Calculated properties

According to LAK, TiTaAlC (space group P-6m2) (remark: doubtful: it includes the strain energy of another functional's geometry) has a formation energy of -0.71 eV per atom.
According to GGA-PBEsol, rhombohedral GeSi₈C (space group R3m, No. 160) (under 8 GPa) has an average volume per atom of 17.0 Å³/atom.
At the rVV10 level, SnCl3 (space group C2/m) (at 6 GPa) (remark: doubtful: the cells may differ in a second way, such as a distortion that only some of them made, so their differences needn't come from the stated change; without LO-TO splitting) shows a highest phonon wavenumber at q = 0 (without LO–TO splitting) of 354 cm⁻¹.
At the MS1 level, tetragonal ZnAuCuGeS₄ (space group I-4, No. 82) (remark: doubtful: it includes the strain energy of another functional's geometry) shows a formation energy of -0.29 eV per atom.
At the GGA-PBEsol level, rhombohedral MgCaSe₂ (space group R-3m, No. 166) shows a c13 of 36.26 GPa, a c33 of 103.0 GPa, a c44 of 39.21 GPa, a Poisson's ratio ν_H in the Hill approximation of 0.244, a longitudinal wave velocity of the polycrystalline aggregate of 5.113 km s⁻¹ and a v_t (polycrystal) of 2.977 km s⁻¹.
At the r²SCAN level, hexagonal Zr₂N₂Se (space group P6₃/mmc, No. 194) (biaxially strained by +1% in the (0001) plane, cell otherwise fixed) shows a calculated band gap E_g of 0.68 eV.
According to evGW@r2SCAN, orthorhombic ordered In₀.₂₅Al₀.₇₅P₀.₅As₀.₅ (space group Cmm2, No. 35) (at the lattice parameters of InAl₃P₂Sb₂) has a calculated band gap E_g of 1.85 eV.
According to r²SCAN, delafossite InAgO₂ (space group R-3m, No. 166) (-2% uniaxial strain parallel to [11-20]) has an average volume per atom of 14.6 Å³/atom. In the lab, unstrained InAgO2 (R-3m) shows a volume of 14.63 Å³/atom (diffraction).
At the r²SCAN level, tetragonal PtRh₅ (space group P4/mmm, No. 123) shows a basal-plane ρ_e-ph at 300 K of 6.358 μΩ cm, a 300 K lattice-scattering resistivity along c of 7.368 μΩ cm, a total EPC strength λ of 0.434 and an electron MFP at 300 K of 6.195 nm.
According to r2SCAN+D3(BJ)-ATM, monoclinic HfZnMgO₄ (space group Cm, No. 8) has an electron effective mass m* of 0.42 m_e.
According to PET-OMat-S+D3(BJ) (machine-learned potential), AgBS2 (space group C2/c) (-3% biaxial strain in the (001) plane) has a strain energy E_s of 10.25 meV atom⁻¹ and an average in-plane stress (σ_xx + σ_yy)/2 (tensile > 0) of -3.050 GPa.
According to GGA-PBEsol, tetragonal MgRa₂F₆ (space group I4/mmm, No. 139) has a c33 of 85.30 GPa, a c44 of 36.69 GPa, a Poisson's ratio ν_H in the Hill approximation of 0.274, a longitudinal wave velocity of the polycrystalline aggregate of 3.913 km s⁻¹, a v_t (polycrystal) of 2.183 km s⁻¹ and a θ_D from the mean sound velocity of 290.1 K.